Compound; Space group; System; Method; Remark; Result; experimental value
Nb5VN3; Cm, No. 8; -1.5% (001) biaxial strain; GGA-PBE; -; "longest Nb bond length in the first coordination shell 2.196 Å; (001) out-of-plane strain 1.260 %"; -
barium manganese arsenide; I4/mmm, No. 139; collinear AFM, moments changing sign from one (100) plane to the next; GGA-PBE; -; "density of states within about 0.4 eV of the Fermi energy 0.347 states/eV per atom; maximum local spin moment 3.477 μB; energy relative to the FM-initialized state -239.8 meV per Mn atom"; BaMn2As2 (tetragonal ThCr2Si2-type, I4/mmm): ordered moment 3.88 μB (for Mn, 10 K, neutron powder diffraction)
Ga2AlN3; Immm, No. 71; -; GGA-PBE; -; calculated band gap E_g 1.4 eV; Ga2AlN3 (alloy, P63mc): band gap 4.09 eV (film, photoluminescence peak)
MoFeB; Fmmm, No. 69; -; GGA-PBEsol; doubtful: it includes the strain energy of another functional's geometry; ΔH_f -0.2 eV atom⁻¹; -
EuAg6In6; Immm, No. 71; -; PBE+U; -; "cell parameter a 5.818 Å; lattice constant b 9.900 Å; c 9.979 Å"; -
w-boron nitride; -; -3% strain applied along the [11-20] axis; GW (G₀W₀@PBE); -; calculated band gap E_g 6.4 eV; unstrained BN (phase not stated): band gap 5.8 eV (298 K)
TaMoSe4; -; ultrathin sheet; r²SCAN; -; density of states within about 0.2 eV of the Fermi energy 0.536 states/eV per atom; -
Tl2ClBr; P4/mmm; -; PET-OMAD-S (machine-learned potential); -; atomic volume 34 A^3/atom; -
ordered Mg0.5Zn0.5O; P-4m2, No. 115; -; GW (G₀W₀@PBE); -; calculated E_g (direct) 3.590 eV; Mg0.5Zn0.5O (alloy, P63mc): band gap 4.5 eV (film)
Ti2WAl5; Pmm2, No. 25; +1% (001) biaxial strain; EAM (force field); -; atomic volume 17 A^3/atom; -
FePtNi2; Pmmm, No. 47; +0.8% (001) biaxial strain; MACE-MPA-0 (machine-learned potential); -; "total energy per atom referenced to zero strain 1.694 meV atom⁻¹; avg. in-plane stress (+ = tension) 2.697 GPa"; -
PbCdS2; P3m1, No. 156; -; GGA-PBEsol; -; calculated band gap E_g 1.2 eV; -
AgCuS2; P21/c, No. 14; +0.75% (001) biaxial strain; GGA-PBE; -; "density of states within about 0.2 eV of the Fermi energy 0.395 states/eV per atom; total energy per atom referenced to zero strain 0.436 meV atom⁻¹; avg. in-plane stress (+ = tension) 0.536 GPa"; -
ZrTiNi2Si4; Pm, No. 6; +4.5% (010) biaxial strain, out-of-plane dimension fixed; WC; -; calculated band gap E_g 0.0 eV; -
Nb8C3N5; Amm2, No. 38; +0.75% strain applied along the [010] axis; GGA-PBEsol; -; "cell parameter a 2.967 Å; lattice constant b 11.47 Å; c 10.26 Å; mass density 8.081 g/cm3; mean nearest-neighbor separation 2.224 Å; minimum first-shell distance around Nb 2.219 Å"; -
MnFeNi2; Imm2, No. 44; +1.5% (001) biaxial strain, out-of-plane dimension fixed; GGA-PBEsol; -; net spin moment 0.0 Bohr magnetons per atom; -
Ni3TeO6; R3; -1% biaxial strain in the (0001) plane; GGA-PBEsol; doubtful: the gap is so narrow that the bands may be inverted; orientationally averaged effective hole mass (harmonic average) 2.537 mₑ; -
Nb2Co3Si; P63/mmc, No. 194; -; GGA-PBE; -; maximum local spin moment 0.000 μB; -
KLiNb2O6; R32, No. 155; -; MACE-MPA-0 (machine-learned potential); -; lowest q = 0 optical phonon frequency ν_opt (minus sign if imaginary) -222.0 cm-1; -
RuIrSe4; P2/m, No. 10; -; rVV10; -; "cell parameter a 5.294 Å; lattice constant b 3.674 Å; c 6.436 Å; mass density 8.080 g/cm3; mean nearest-neighbor separation 2.532 Å; β (conventional cell) 90.01 deg"; -
NaCl-type erbium arsenide; -; -; SevenNet-0 (machine-learned potential); -; atomic volume 24 A^3/atom; volume 23.54 Å³/atom (diffraction)
CuSn3O4; P4mm, No. 99; -; GGA-PBE; -; density of states within about 0.2 eV of the Fermi energy 0.205 states/eV per atom; -
WHfO4; Cmmm, No. 65; -; r²SCAN; doubtful: it includes the strain energy of another functional's geometry; ΔH_f -2.7 eV atom⁻¹; -
ScTiCu2; P4/mmm, No. 123; -1.2% (001) biaxial strain; MACE-MPA-0 (machine-learned potential); -; "total energy per atom referenced to zero strain 1.825 meV atom⁻¹; avg. in-plane stress (+ = tension) -1.486 GPa"; -
Gd5Pb3Sn; P63/mcm, No. 193; -; PBE+U; -; net spin moment 4.2 Bohr magnetons per atom; -
Li2RhScO4; P-3m1, No. 164; under 2.5 GPa; GGA-PBEsol; -; volume change -1.826 %; -
scandium tantalate; P21, No. 4; -; PBE0; -; calculated band gap E_g 5.4 eV; -
CoHfO3; R-3; -; GGA-PBE; -; ΔH_f -2.2 eV atom⁻¹; -
Nb2Mo3; C2/m, No. 12; -; optB86b-vdW; -; density of states within about 0.2 eV of the Fermi energy 0.557 states/eV per atom; -
MoSeTe; P63mc; +0.8% biaxial strain in the (0001) plane; PBEsol0; -; calculated E_g (direct) 2.456 eV; -
LaSb2FeO6; R3, No. 146; -; PET-OMat-S (machine-learned potential); doubtful: it relaxed to a cell whose proportions differ from the given one's by over 8%; atomic volume 18 A^3/atom; -
Ti3TlC; Pm-3m; -; MACE-MPA-0 (machine-learned potential); without LO-TO splitting; highest phonon wavenumber at q = 0 (without LO–TO splitting) 403 cm-1; -